Calculated properties

## ordered HfMoSe0.5Te3.5 (Pm)
rev-vdW-DF2 results
volume: 27.0 Å³ per atom

## Na4Se5S (Cm)
r2SCAN meta-GGA results
volume: 24.3 Å³ per atom

## SrCdAlSi2 (P3m1)
GGA-PBE results
volume: 24.3 Å³ per atom

## K3ZnHg2Sb3 (R32)
GGA-PBE results
volume: 35.6 Å³ per atom

## ordered TaPtS0.5Se3.5 (Pm)
PBE+D3(BJ) results
volume: 20.6 Å³ per atom

## L12 Ni3Fe (Pm-3m)
GGA-PBE results
volume: 11.1 Å³ per atom
experimental value: volume = 11.14 Å³/atom (diffraction)

## CaF2 (Pnma)
GGA-PBE results
volume: 12.9 Å³ per atom
experimental value: CaF2 (Fm-3m): volume = 13.59 Å³/atom (diffraction)

## La2ScAlO6 (Cm)
GGA-PBEsol results
volume: 15.0 Å³ per atom